{"compound": "Ga3In4As4Sb3", "space_group": "R3m", "system": "(0001) in-plane biaxial strain of -1%", "method": "r2SCAN meta-GGA", "energy relative to the unstrained cell [meV/atom]": 2.186, "mean in-plane stress, positive in tension [GPa]": -1.248}
{"compound": "bismuth fluoride (BiF3)", "space_group": "P63/mmc", "method": "DFT (PBEsol)", "computed smallest direct gap [eV]": 5.228}
{"compound": "BaAg2SnSe2Te2", "space_group": "Fmm2", "method": "PET-OMAD-S (machine-learned potential)", "volume [Å³ per atom]": 29.9}
{"compound": "ScVTa2O8", "space_group": "P2", "system": "(001) in-plane biaxial strain of +3%", "method": "HSE06 hybrid DFT", "net moment [μB per atom]": 0.17}
{"compound": "orthorhombic perovskite BTO", "system": "sheared by +5.4% between the [001] and [010] axes", "method": "HSE06 hybrid DFT", "mean electron mass [electron masses]": 0.70, "observed": "BaTiO3 (P4mm): electron mass 6.5 m_e (n-type)"}
{"compound": "K2CuCoH6", "space_group": "P-3m1", "method": "vdW-DF3-opt1", "mean electron mass [electron masses]": 0.85}
{"compound": "AcLaTl2Te3Se", "space_group": "P1", "method": "r2SCAN meta-GGA", "computed band gap [eV]": 1.62}
{"compound": "Al5N3Sb2", "space_group": "I4/mmm", "method": "vdW-DF-cx", "remark": "doubtful", "density of states within about 0.2 eV of the Fermi level [states/eV per atom]": 0.365}
{"compound": "CrSi2-type tantalum digermanide", "method": "OFR2", "volume [Å³ per atom]": 15.9, "observed": "volume 15.79 Å³/atom (diffraction)"}
{"compound": "BaSrMg2Si2", "space_group": "P4mm", "method": "BEEF-vdW", "density of states within about 0.2 eV of the Fermi level [states/eV per atom]": 0.083}
{"compound": "D019 Ni3In", "system": "12 GPa", "method": "r2SCAN+rVV10", "density of states within about 0.2 eV of the Fermi level [states/eV per atom]": 0.814, "spin polarisation near the Fermi level [%]": -63.40, "largest spin moment on one atom [μB]": 0.309}
{"compound": "Zn6IrPt", "space_group": "P4/mmm", "method": "DFT (PBEsol)", "volume [Å³ per atom]": 13.6}